## Ba2Sb2O5 (P21/c), +2% biaxial strain in the (001) plane
HSE06@PBE results
computed band-gap energy: 2.65 eV

## barium zirconium titanium oxide Ba₂ZrTiO₆ (No. 38), +1.5% biaxial strain in the (001) plane
HSE06 results
computed band-gap energy: 4.29 eV
measured: unstrained Ba2ZrTiO6 (alloy, Pm-3m): band gap 3.3 eV (diffuse reflectance)

## tungsten chloride WCl₆ (No. 229)
GW (G₀W₀@PBE) results
computed band-gap energy: 3.87 eV

## BiSbSeTe₂, sheet, +3% biaxial strain in its plane
PBE0@PBE results
computed band-gap energy: 1.44 eV